Calculated properties

HSE06 predicts that Sr5MgO6 (C2/m) (+3% equibiaxial strain in (100)) has a calculated bandgap of 4.69 eV.

LDA gives Mg2In3 (R-3m) a volume per atom of 22.6 Å³/atom.

rVV10 predicts that SnZn4Se4Te (R3m) has a volume per atom of 27.1 Å³/atom.

r2SCAN gives TaGeSi (Cmmm) an EPC constant λ of 0.290 and an average distance an electron travels between collisions at 300 K of 13.51 nm.

r2SCAN+D3(BJ) gives SnCl3 (C2/m) (under 8 GPa) (remark: doubtful: the cells may differ in a second way, such as a distortion that only some of them made, so their differences needn't come from the stated change) a volume per atom of 22.4 Å³/atom.

LDA predicts that Ba2Pt2RhAuB4 (C222) has a density of states N(E) averaged over approximately E_F ± 0.2 eV of 0.330 states/eV per atom.

PBEsol predicts that cubic SrF2 (remark: doubtful: two programs disagree under PBEsol) has a directionally averaged lattice thermal conductivity κ_L at 300 K of 8.046 W m-1 K-1 and an average κ_L at 300 K (isotopically pure) of 8.057 W m-1 K-1. In the lab, it shows a thermal conductivity of 8.5 W/(m K) (single crystal).

r2SCAN gives V3Au2 (I4/mmm) a volume per atom of 14.9 Å³/atom.

HSE06 predicts that Al5P3As2 (R3m) (+1.2% biaxial strain in the (0001) plane) has a calculated lowest direct bandgap of 3.020 eV.

r2SCAN+D3(BJ) predicts that cinnabar (HgS) (P3221) (-3% biaxial strain in the (10-10) plane) (remark: doubtful: two programs disagree under rev-vdW-DF2) has a calculated lowest direct bandgap of 1.612 eV. Measurements on unstrained HgS (cinnabar (alpha), P3121) find a band gap of 2.1 eV (direct).

r2SCAN predicts that CuHg2GaTe2SeS (P1) has a volume per atom of 27.3 Å³/atom.

HSE06+D3 gives BS (Fmm2) a calculated lowest direct bandgap of 4.351 eV.

SevenNet-0 (machine-learned potential) predicts that MoNb6In (Pm-3) has a softest optical mode frequency at q = 0 (negative if unstable) of 101.0 1/cm.

r2SCAN+rVV10 predicts that L12 Pt3Fe has a volume per atom of 14.5 Å³/atom. In experiments on Pt3Fe (Pm-3m), the volume is 14.42 Å³/atom (diffraction).

PBEsol gives LiAg5Sb2O8 (P-4) a formation energy from the elements of -0.71 eV atom⁻¹.

PET-MAD-S 1.6 (machine-learned potential) predicts that Sc2InN3 (I4/mmm) (+1.5% biaxial strain in the (001) plane) has a volume per atom of 12.0 Å³/atom.

r2SCAN gives MgPbCdSnTe4 (P2/m) a volume per atom of 30.5 Å³/atom.

HSE06 predicts that MnPb2 (I4/mcm) ([110]–[001] shear strain: +4.5%) has a density of states N(E) averaged over approximately E_F ± 0.2 eV of 0.448 states/eV per atom, a largest single-site spin moment (m_max) of 4.535 μ_B, an elastic strain energy of 3.337 meV/atom and a shear stress τ of 0.873 GPa.

PBEsol predicts that MgTiAuPd (F-43m) has a density of states N(E) averaged over approximately E_F ± 0.2 eV of 0.826 states/eV per atom, a Fermi velocity averaged over the Fermi surface of 3.749 10⁵ m/s, a polycrystalline shear modulus in the Voigt-Reuss-Hill approximation of 44.83 GPa, a VRH-averaged elastic modulus E of 121.2 GPa, a C11 of 168.2 GPa and a C12 of 120.8 GPa.

r2SCAN predicts that CoAu3 (P4/mmm) (remark: not the ground state; doubtful) has a Fermi velocity averaged over the Fermi surface of 7.573 10⁵ m/s.

HSE06 predicts that zinc blende HgTe (-3% equibiaxial strain in (001)) has an elastic strain energy of 8.655 meV/atom and an average in-plane normal stress (+ tensile, − compressive) of -1.356 GPa.

WC predicts that LaNiSb (F-43m) has a calculated lowest direct bandgap of 0.803 eV.

LDA predicts that YGe2TaO8 (I-4m2) has an average electron effective mass of 0.45 m0.

PBEsol gives AgBSe2 (I-42d) a volume per atom of 18.6 Å³/atom.

PBEsol predicts that Ba3Hf2SnO9 (P-3m1) has an average electron effective mass of 0.72 m0.

HSE06 predicts that NbMoRuNi (P-1) has a calculated bandgap of 0.00 eV.

PBEsol gives Na2CaZnF6 (Fm-3m) a volume per atom of 14.6 Å³/atom.

PBEsol gives elpasolite Cs2NaLuF6 a softest optical mode frequency at q = 0 (negative if unstable) of 66.42 1/cm, a one-third of the trace of the high-frequency dielectric tensor of 2.362, a direction-averaged n(0) of 1.537 and a refractive index difference n_e − n_o of 0.000.

HSE06+D3 predicts that epsilon-InSe (+1% uniaxial deformation along [11-20]) has a calculated bandgap of 1.14 eV. As measured, unstrained InSe (P-6m2) has a band gap of 1.31 eV (4 K, near-band-edge photoluminescence peak).

MACE-MPA-0 (machine-learned potential) gives W2P3 (P-6m2) (remark: without LO-TO splitting) an ω_max(Γ) of 471 1/cm.

r2SCAN gives Ag3Cu (P4/mmm) a resistivity–mean free path product in the basal plane of 8.198 10⁻¹⁶ Ω m² and a bulk resistivity × MFP, c direction of 9.460 10⁻¹⁶ Ω m².

SevenNet-l3i5 (machine-learned potential) predicts that ScRhSi (P-62m) has a polycrystalline shear modulus in the Voigt-Reuss-Hill approximation of 42.96 GPa, a VRH-averaged elastic modulus E of 118.0 GPa, a C11 of 218.7 GPa, a C12 of 124.1 GPa, a C13 of 136.9 GPa and a C33 of 170.5 GPa.